WTiCV (space group R3m) | PET-MAD-S 1.6 (machine-learned potential) | E_f: -0.29 eV atom⁻¹
Ga8Se5S3 (space group P3m1) | r2SCAN+D3(BJ) | mean atomic volume: 23.4 Å³/atom
HfTaNbC3 (space group P3m1) | DFT (LDA) | mean atomic volume: 11.2 Å³/atom
Ga2AlInN3P (space group Pm), -1% biaxial strain in the (001) plane | HSEsol | theoretical VBM–CBM gap: 0.54 eV
3C-SiC (space group F-43m), +3% biaxial strain in the (001) plane, other dimensions held | GW (G0W0@PBEsol) | theoretical VBM–CBM gap: 1.96 eV [observed: unstrained SiC (β (cubic, 3C), F-43m): band gap 2.3 eV]
Zn5CaO6 (space group P3m1) | DFT-PBEsol (remark: doubtful: the cell is unstable against strain in DFT) | elastic constant C11: 179.4 GPa | elastic constant C12: 105.5 GPa | elastic constant C13: 95.38 GPa | elastic constant C33: 194.7 GPa | elastic constant C44: -3.02 GPa
VSe (space group Cmcm), +3% biaxial strain in the (001) plane, other dimensions held | DFT-PBEsol | avg. NN distance rNN: 2.591 angstrom | d_min(Se–first shell): 2.591 angstrom | longest Se bond length in the first coordination shell: 2.622 angstrom
ZrSrO3 (space group P4mm) | DFT (LDA) | theoretical VBM–CBM gap: 3.32 eV
AlGa2InSb4 (space group Pmm2) | DFT-PBEsol | Hill-averaged shear modulus GH: 27.25 GPa | VRH-averaged elastic modulus E: 69.17 GPa | Poisson's ratio (Voigt–Reuss–Hill average): 0.269 | Vickers hardness HV from an empirical formula: 4.115 GPa | polycrystalline longitudinal sound velocity: 4.037 km s⁻¹
CaLiN (space group Pnma), +1% biaxial strain in the (001) plane | DFT-PBEsol (remark: without LO-TO splitting) | highest Γ-point phonon frequency: 609 cm⁻¹
SnSiO4 (space group Cmmm), -4.5% biaxial strain in the (100) plane | DFT-PBEsol (remark: without LO-TO splitting) | highest Γ-point phonon frequency: 945 cm⁻¹
AlNi (space group P213), on the lattice of NiSi | DFT-PBE | avg. NN distance rNN: 2.364 angstrom | average distance from the Al site to its 7 nearest neighbors: 2.421 angstrom
MoNbO4 (space group C2/m), -1.2% biaxial strain in the (010) plane | DFT-r2SCAN | N(E) within ~0.4 eV of EF: 0.258 states/eV per atom | E(ε) − E(0): 5.071 meV/atom | average in-plane stress (σxx + σyy)/2 (tensile > 0): -5.678 GPa
Pb3PtP2 (space group P1) | DFT-r2SCAN | E_f: -0.08 eV atom⁻¹
Cd2Cs2Sb2SeS5 (space group Cm) | PBE+D3(BJ) | conduction-band effective mass: 0.30 m0
InTe, sheet | HSE06@PBE | VBM depth below vacuum: 5.30 eV
Pb5Ge2Si5 (space group Pmm2) | DFT-PBE | mean atomic volume: 29.3 Å³/atom
Sn2Cu2Th (space group P4/nmm) | DFT (LDA) | N(E) within ~0.2 eV of EF: 0.301 states/eV per atom
BaScPI2 (space group P-6m2), at 6 GPa | r2SCAN+rVV10 | length of lattice vector a: 4.200 angstrom | lattice parameter c: 11.23 angstrom | ρ: 4.518 g/cc | avg. NN distance rNN: 2.942 angstrom | average distance from the Sc site to its 3 nearest neighbors: 2.425 angstrom
SnCl4 (space group P2/c) | PBE0 | theoretical VBM–CBM gap: 4.39 eV
SnRuSr2O6 (space group I4/m) | TPSS | N(E) within ~0.4 eV of EF: 0.332 states/eV per atom | degree of spin polarisation around EF: -93.28 % | largest atomic spin magnetic moment: 1.401 Bohr magnetons
TiZrPb2O6 (space group P4mm), P4mm order with 33% unlike pairs | PBEsol+U (remark: doubtful: it includes the strain energy of another functional's geometry) | relative energy E_rel (reference: I4mm ordering): -4.038 meV/atom
Ta2MoZn (space group Fm-3m) | DFT-PBEsol (remark: doubtful) | DOS(EF): 0.184 states/eV per atom | ⟨vF⟩: 2.644 10⁵ m/s
VHfN2 (space group P4/mmm), spins ferromagnetic | SCAN | N(E) within ~0.4 eV of EF: 0.365 states/eV per atom | degree of spin polarisation around EF: 46.74 % | largest atomic spin magnetic moment: 1.869 Bohr magnetons
Sc5GaN6 (space group P4/mmm) | DFT-PBE (remark: doubtful: it includes the strain energy of another functional's geometry) | E_f: -1.57 eV atom⁻¹
Ti (space group Im-3m) | RPBE | mean atomic volume: 17.8 Å³/atom [observed: volume 17.68 Å³/atom (298 K, diffraction)]
Al2YBN4 (space group Pm) | PET-OMAD-S (machine-learned potential) | mean atomic volume: 11.0 Å³/atom
Cu2GeSiO6 (space group R3) | DFT-PBEsol | ρ: 5.758 g/cc | avg. NN distance rNN: 1.848 angstrom | length of lattice vector a: 4.856 angstrom | lattice parameter c: 13.72 angstrom | average distance from the Cu site to its 3 nearest neighbors: 2.008 angstrom
TiAl2BaO6 (space group P4/mmm) | DFT-r2SCAN | hole effective mass (harmonic mean over directions): 1.890 m0
L10 CuNi | revPBE (remark: doubtful) | N(E) within ~0.2 eV of EF: 1.253 states/eV per atom
SnGe (space group P63mc) | DFT (LDA) (remark: doubtful) | N(E) within ~0.2 eV of EF: 0.043 states/eV per atom
CsCaClI2 (space group P4/mmm) | HSE06@PBE | theoretical minimum direct energy gap: 5.237 eV